Within r2SCAN meta-GGA, the (110) surface of tantalum niobium carbide TaNbC$_{2}$ (No. 123) (4.4 Å thick film) is found to have an electron work function of 3.25 eV.
Mg$_{6}$Te$_{5}$Se (No. 157) was studied in DFT (PBE), where its m$_{h}$* (harmonic average over directions) equals 0.472 m0.
A two-dimensional structure of cadmium dichloride (CdCl$_{2}$) (No. 166) (5-layer-thick film) was studied in HSE06@PBE, where its calculated smallest valence-to-conduction band gap at the same k-point equals 4.955 eV. In experiments on bulk CdCl2 (R-3m), the band gap is 6.4 eV (single crystal, near-normal-incidence reflectance).
Within PET-OMat-S (machine-learned potential), the (010) surface of BiSb3SeTe5 (Cm) (6.4 Å film) is found to have a surface energy per unit area of 0.26 J/m2.
Within PET-OMat-S (machine-learned potential), the (11$\bar{2}$0) surface of Ag-Cu compound AgCu (No. 156) (6.9 Å thick film) is found to have a surface energy per unit area of 1.00 J/m2.
The (110) surface of scandium indium gallium nitride Sc$_{2}$InGaN$_{4}$ (No. 123) (11.2 Å thick film) was studied in DFT (PBEsol), where its surface energy per unit area equals 1.00 J/m2.
A neutral C vacancy (site 1 of 8) in SiC4 (R3m) (40-atom cell) was studied in PBE+D3 (remark: doubtful), where its net μ$_{spin}$ per cell equals 0.125 μ_B and its maximum local spin moment equals 0.016 μ_B.
a (110)-oriented zinc-blende SnGe surface (8.8 Å thick hydrogen-passivated film) was studied in SevenNet-0 (machine-learned potential), where its surface energy referenced to the bulk and molecular H$_{2}$ equals 0.206 J/m2.